With TM, we obtain for K2TiO3 [Imm2] (remark: doubtful) a conduction-band effective mass of 2.50 m₀.
Calculations on FeNi5Ga2 [I4/mmm] with HSEsol (remark: doubtful: it relaxed to a cell whose proportions differ from the given one's by over 8%) yield a total magnetic moment per atom of 0.8 μB/atom.
With DFT-r2SCAN, we obtain for NbRuGe [P-6m2] a heat of formation of -0.4 eV/atom.
With DFT-PBEsol, we obtain for wurtzite ZnTe [P63mc] (-1.2% biaxial strain in the (10-10) plane) a calculated band gap of 1.3 eV. In experiments on ZnTe (P63mc), the band gap is 2.3 eV (nanostructure, micro-photoluminescence of single nanowires at room temperature).
Calculations on tetragonal scheelite BiVO4 (+2% biaxial strain in (001), no Poisson relaxation) with evGW@r²SCAN yield a calculated band gap of 4.2 eV.
With DFT-PBEsol, we obtain for CsRbSr2As2 [P4mm] a heat of formation of -0.8 eV/atom.
Calculations on TiCu3S4 [P-43m] with DFT-r2SCAN (remark: doubtful) yield a ρ(300 K) of 163 μΩ-cm.
Calculations on monoclinic Pb4P2IBr [P2/m] with PBEsol+SOC yield a softest optical mode frequency at q = 0 (negative if unstable) of 34.77 cm^-1.
With SCAN, we obtain for orthorhombic Pt2InZn [Pmmm] an atomic volume of 15 Å^3/atom.
With DFT-HSE06, we obtain for trigonal SrBi2O6 [P-31m] (at a pressure of 6 GPa) a calculated Eg^dir of 3.079 eV.
Calculations on orthorhombic ScTaO4 [Cmmm] with DFT-PBEsol yield a mean high-frequency relative permittivity of 5.305 and an orientationally averaged refractive index in the long-wavelength limit of 2.303.
With PBE0, we obtain for monoclinic ScInGa2N4 [Cm] (constrained to the ScInAl2N4 lattice) a calculated band gap of 3.5 eV.
Calculations on Cd3ZnSeTe3 [R3m] (-0.75% biaxial strain in the (10-10) plane) with SevenNet-0 (machine-learned potential) yield an E_strained − E_unstrained of 0.514 meV atom⁻¹ and an avg. in-plane stress (+ = tension) of -0.345 GPa.
Calculations on orthorhombic WPt2 [Cmcm] with MS2 (remark: doubtful: it includes the strain energy of another functional's geometry) yield a heat of formation of -0.4 eV/atom.
Calculations on rhombohedral Mg3Au3Ge [R-3m] with PET-MAD-S 1.6 (machine-learned potential) yield a Hill shear modulus of 23.04 GPa, a Hill Young's modulus EH of 62.52 GPa, a C11 of 110.2 GPa, a C12 of 64.50 GPa, a C13 of 44.74 GPa and a C33 of 126.3 GPa.
Calculations on trigonal Ba3SrNb2O9 [P-3m1] ((10-10) in-plane biaxial strain of -3%) with DFT-r2SCAN yield a calculated Eg^dir of 3.451 eV.